First-principles data

Crystal, Symmetry, System, Theory, Result, lab value
Ge2TaZr, Pmm2, uniaxial strain ε = -2.4% along [010], PBEsol, lattice constant a 3.083 Å; b 4.215 Å; c-axis lattice parameter 5.413 Å; mass per unit volume 9.854 g/cm3; ⟨dNN⟩ 2.744 Å; min. Ta–1NN distance 2.717 Å, -
MgCuPCl, I-4m2, -, PBE, lattice constant a 4.935 Å; c-axis lattice parameter 12.35 Å; mass per unit volume 3.406 g/cm3; ⟨dNN⟩ 2.494 Å, -
C5Si4Ta2, R-3m, -, rVV10, lattice constant a 3.100 Å; c-axis lattice parameter 45.82 Å; mass per unit volume 6.980 g/cm3; ⟨dNN⟩ 1.970 Å, -
CoPt3Ni2Si3, P3m1, -, r2SCAN, lattice constant a 3.833 Å; c-axis lattice parameter 9.972 Å; mass per unit volume 11.07 g/cm3; ⟨dNN⟩ 2.309 Å, -
low cristobalite (O2Si), -, uniaxial strain ε = -0.5% along [001], PBE, lattice constant a 5.090 Å; c-axis lattice parameter 7.075 Å; mass per unit volume 2.177 g/cm3; ⟨dNN⟩ 1.625 Å; min. Si–1NN distance 1.625 Å; longest Si–neighbour distance in the first coordination sphere 1.625 Å, "unstrained O2Si (P41212): a = 4.978, c = 6.948 Å (single crystal, single-crystal X-ray diffraction); unstrained O2Si (cristobalite, P41212): density = 2.26 g/cm³ (X-ray density, phase in fly ash sintered at 1200 C, X-ray diffraction)"
Co3Li4MnO8, R-3m, (0001) in-plane biaxial strain of -1%, PBE, lattice constant a 5.664 Å; c-axis lattice parameter 14.18 Å; mass per unit volume 4.898 g/cm3; ⟨dNN⟩ 1.978 Å; min. Co–1NN distance 1.937 Å; longest Co–neighbour distance in the first coordination sphere 1.944 Å, -
Ag6BiGa, Pmm2, -, PBE, lattice constant a 3.164 Å; b 9.642 Å; c-axis lattice parameter 5.199 Å; mass per unit volume 9.694 g/cm3; ⟨dNN⟩ 2.925 Å; min. Ga–1NN distance 3.029 Å, -
Hf3NbO8, Amm2, -2% uniaxial strain along [010], PBEsol, lattice constant a 3.591 Å; b 6.949 Å; c-axis lattice parameter 10.21 Å; mass per unit volume 9.863 g/cm3; ⟨dNN⟩ 2.043 Å; min. Hf–1NN distance 2.032 Å, -
AgInSSe, I2_12_12_1, (010) in-plane biaxial strain of +2%, PBE, lattice constant a 6.111 Å; b 5.936 Å; c-axis lattice parameter 12.04 Å; mass per unit volume 5.076 g/cm3; ⟨dNN⟩ 2.571 Å; min. S–1NN distance 2.540 Å, -
gamma-CMo, -, -, PBEsol, lattice constant a 2.890 Å; c-axis lattice parameter 2.807 Å; mass per unit volume 8.833 g/cm3; ⟨dNN⟩ 2.180 Å, "a = 2.898, c = 2.809 Å (WC type, 298 K), density = 8.774 g/cm³ (WC type, 298 K, theoretical, from lattice constants)"
Ag2BrCl3Na2, Pmm2, (001) in-plane biaxial strain of +0.8%, PBE, lattice constant a 4.099 Å; b 5.835 Å; c-axis lattice parameter 7.925 Å; mass per unit volume 3.924 g/cm3; ⟨dNN⟩ 2.808 Å; min. Na–1NN distance 2.781 Å, -
BiSb3SeTe5, Imm2, -0.75% biaxial strain in the (001) plane, PBEsol, lattice constant a 4.334 Å; b 6.200 Å; c-axis lattice parameter 22.32 Å; mass per unit volume 7.152 g/cm3; ⟨dNN⟩ 3.055 Å; min. Bi–1NN distance 3.100 Å, -